3C-silicon carbide(110) slab, 12.3-Å-thick slab passivated with hydrogen | PBEsol+D3 | electron affinity: 3.26 eV
Li2AuP (P-3m1), under +1.2% of biaxial strain in the (0001) plane (on the ordered crystal's own axes) | GGA-PBEsol | density of states within about 0.4 eV of the Fermi level: 0.083 states/eV per atom
Al₃Ga₃As₅P (Cm) | GGA-PBEsol | mean distance from As to its 4 nearest neighbours: 2.451 Å | mean distance from P to its 4 nearest neighbours: 2.387 Å
chromium thiophosphate (C2/m), nanosheet, 2-layer | HSE06 hybrid DFT | electron affinity: 4.53 eV
omega-hafnium(0001) slab, film thickness 16.2 Å | revPBE | density of states within about 0.2 eV of the Fermi level: 0.719 states/eV per atom
Ru₃AlSc₄ (Im-3m) | PET-OMat-S (machine-learned potential) | transverse speed of sound in a polycrystal: 3.061 km/s | elastic Debye temperature: 394.7 K
Al₂Cu₃Co(11-20) slab (R-3m), film thickness 5.8 Å | GGA-PBE | calculated band gap: 0.00 eV
silicon-I(001) slab, 4.1-Å-thick slab passivated with hydrogen | AM05 | ionization potential: 5.51 eV
Mg5S4Te (I-4m2) | GGA-PBEsol | lattice constant a: 4.134 Å | lattice constant c: 28.56 Å | density: 2.567 g/cm³ | mean distance to the nearest neighbour: 2.490 Å | shortest distance between two atoms: 2.459 Å
InPdLu (P-62m), Sn_In, 16.7% Sn doping | r2SCAN+SOC | density of states within about 0.4 eV of the Fermi level: 0.480 states/eV per atom
La₂NP (R-3m), O_N, +1% biaxial strain in the (0001) plane (cubic {111}), 1 in 7 substituted | GGA-PBE | lattice constant a: 4.025 Å | lattice constant c: 19.69 Å | mean distance from the doped site to its 6 nearest neighbours: 2.775 Å | change in volume per atom: -0.426 %
Bi2OS2 (P4/nmm), sheet, 1 layer | HSEsol | calculated band gap: 1.23 eV [measured: bulk Bi2OS2 (tetragonal layered, CeOBiS2 type, P4/nmm): band gap = 0.99 eV (powder, diffuse reflectance)]
ZrPtSi2 (Pmn21) | PET-OMat-S (machine-learned potential) (remark: without LO-TO splitting) | highest zone-center phonon frequency: 355 cm⁻¹
ordered Hf₀.₂₅Ti₀.₇₅O₂ (Cmmm), neutral V_O (site 3 of 3), relative to the pure elements, supercell of 24 atoms | GGA-PBEsol | formation energy: 4.81 eV
MoSSe (P3m1) | GGA-PBEsol | calculated widest gap near the Fermi level: 0.476 eV | calculated gap between filled and empty levels: 0.476 eV [measured: MoSSe (P3m1): optical gap = 1.68 eV (film, 1 layer, photoluminescence)]
Ti2CN (P4/mmm), (110) surface, 8.5 Å film | r2SCAN meta-GGA | density of states within about 0.2 eV of the Fermi level: 0.246 states/eV per atom
Ba2IrO4 (I4/mmm), (001) surface, 13.1 Å film | PET-OMAD-S (machine-learned potential) | surface energy: 0.44 J/m²
ordered SnSe₀.₅S₁.₅ (P-3m1), nanosheet, 1 monolayer | PET-OMat-S+D3(BJ) (machine-learned potential) | cleavage energy: 0.32 J/m²
ordered In₀.₅Ga₀.₅As (R3m), neutral V_As (next to 4 In), supercell of 32 atoms | RPBE | calculated gap between filled and empty levels: 0.000 eV
HgCdMgTe₃ (C222) | PBE+D3(BJ) (remark: doubtful: it includes the strain energy of another functional's geometry) | energy of mixing from MgHg2Te3 and MgCd2Te3 in the I-4m2 structure: 1.259 meV/atom
Al₆C₃N₂ (R-3m), neutral N_Al (next to 1 C and 3 N), relative to the pure elements, supercell of 33 atoms | revTPSS (remark: doubtful: it includes the strain energy of another functional's geometry) | formation energy: 5.28 eV
CuNaSe(100) slab (P4/nmm), film thickness 6.0 Å | revPBE (remark: doubtful: it includes the strain energy of another functional's geometry) | surface energy: 0.25 J/m²
bismoclite (bismuth oxychloride), nanosheet, 1 monolayer | revTPSS | ionization potential: 7.48 eV
HfTiO4 (P21212), neutral O vacancy (next to 1 Hf and 2 Ti), 24-atom cell, from the pure elements | GGA-PBEsol | formation energy: 6.06 eV